Computed values

## Mg1 O6 Sb2 (P42/mnm), neutral Mg vacancy defect, 36-atom supercell
DFT (r2SCAN) results
remark: doubtful: the moment doesn't fit the electron count, so bands are partly filled on this k-mesh
calculated largest spacing between adjacent energy levels near the Fermi level: 1.584 eV
calculated E_gap (HOMO-LUMO): 0.000 eV
experimental value: undoped Mg1 O6 Sb2 (P42/mnm): optical gap 4.3 eV (powder, optical)

## Al4 Cu1 Ir1 (R-3m), neutral interstitial H atom, 24-atom supercell
DFT (r2SCAN) results
D(E) averaged from about 0.4 eV below to about 0.4 eV above E_F: 0.343 states/eV per atom

## monoclinic HfO2, (010) slab, 10.3-Å-thick slab
rSCAN results
valence band maximum below the vacuum level: 3.8 eV

## La4 O4 Se3 (Amm2), neutral La vacancy defect (site 1 of 3), relative to the pure elements, supercell of 33 atoms
DFT (PBEsol) results
remark: doubtful
energy of formation: 9.9 eV

## Si5GeN8 (Pm)
DFT (PBE) results
calculated largest spacing between adjacent energy levels near the Fermi level: 3.926 eV
calculated E_gap (HOMO-LUMO): 3.926 eV

## Al3 As1 P2 (C222), Ga dopant on an Al site (next to 1 As and 3 P), substitution level 1/12
HSE06@PBE results
calculated largest spacing between adjacent energy levels near the Fermi level: 2.025 eV
calculated E_gap (HOMO-LUMO): 2.025 eV

## ordered CdSe0.125S0.125Te0.75 (Cm)
Stillinger-Weber (force field) results
bulk modulus B: 46 GPa

## r-BN, neutral N vacancy defect, in the boron-rich limit, using a cell of 32 atoms
r²SCAN+rVV10 results
remark: doubtful: it includes the strain energy of another functional's geometry
energy of formation: 5.5 eV

## NbSnS4 (P-3m1)
LDA (VWN) results
D(E) averaged from about 0.4 eV below to about 0.4 eV above E_F: 0.312 states/eV per atom

## ordered In0.8Al0.2Sb (Cm), Ge dopant on an In site (site 1 of 4), substitution level 1/12
DFT (r2SCAN) results
a-axis lattice constant: 15.14 Å
cell length b: 4.587 Å
unit-cell edge length c: 11.20 Å
doped-site bond distance d_avg, averaged over the 4 nearest neighbours: 2.731 Å
change in average atomic volume: -0.053 %

## 6H-ZnS, Br dopant on a S site (site 3 of 3), dopant: Br, 16.7%
DFT (PBE) results
a-axis lattice constant: 3.864 Å
unit-cell edge length c: 20.13 Å
doped-site bond distance d_avg, averaged over the 4 nearest neighbours: 2.783 Å
change in average atomic volume: 7.442 %

## Hf2CSn MAX phase, Pb dopant on a Sn site, dopant: Pb, 12.5%
DFT (r2SCAN) results
remark: doubtful
D(E) averaged from about 0.4 eV below to about 0.4 eV above E_F: 0.343 states/eV per atom

## ordered Sn0.5Ge0.5O2 (Cmmm), (010) slab, 13.1-Å-thick slab
DFT (PBEsol) results
valence band maximum below the vacuum level: 7.5 eV

## ordered W0.5Mo0.5S1.75Se0.25 (P3m1), Cl dopant on a Se site, substitution level 1/4
PBE+D3(BJ) results
substitution energy: 0.7 eV

## B6 C3 S2 Se1, neutral Se-on-S antisite in a sheet, 36-atom supercell
hybrid DFT (HSE06) results
calculated largest spacing between adjacent energy levels near the Fermi level: 1.938 eV
calculated E_gap (HOMO-LUMO): 1.938 eV

## β-PbO, Sb dopant on a Pb site, substitution level 1/16
DFT (LDA) results
remark: doubtful: it includes the strain energy of another functional's geometry
substitution energy: 0.5 eV

## Mg6Te5Se (P31m)
PET-OMat-S (machine-learned potential) results
formation enthalpy: -0.9 eV/atom

## TiSi2-type TiGe2, (010) slab, 8.5-Å-thick slab
DFT (PBEsol) results
D(E) averaged from about 0.2 eV below to about 0.2 eV above E_F: 0.546 states/eV per atom

## Pt1 Rh1 (R-3m), (11-20) slab, 9.5-Å-thick slab
DFT (PBEsol) results
surface energy: 2.6 J m-2

## Ge1 N2 O1 Si1 (P21)
PET-OMAD-S (machine-learned potential) results
mean atomic volume: 13 Å^3/atom

## beta-SnTe
DFT (LDA) results
remark: doubtful: the k-points may have missed a band edge, or a crossing of bands
calculated E_gap (HOMO-LUMO): 0.020 eV

## NbMoSe4, Ga substituting for Nb in a sheet, 25% Ga
DFT (LDA) results
vacuum work function: 5.6 eV

## ordered Cd0.5Zn0.5Se0.5Te0.5 (R3m), neutral Cd vacancy defect, relative to the pure elements, supercell of 28 atoms
DFT (PBE) results
energy of formation: 2.9 eV

## N3 Ta1 W2 (P-6m2), (11-20) slab, 8.7-Å-thick slab
DFT (PBE) results
surface energy: 1.9 J m-2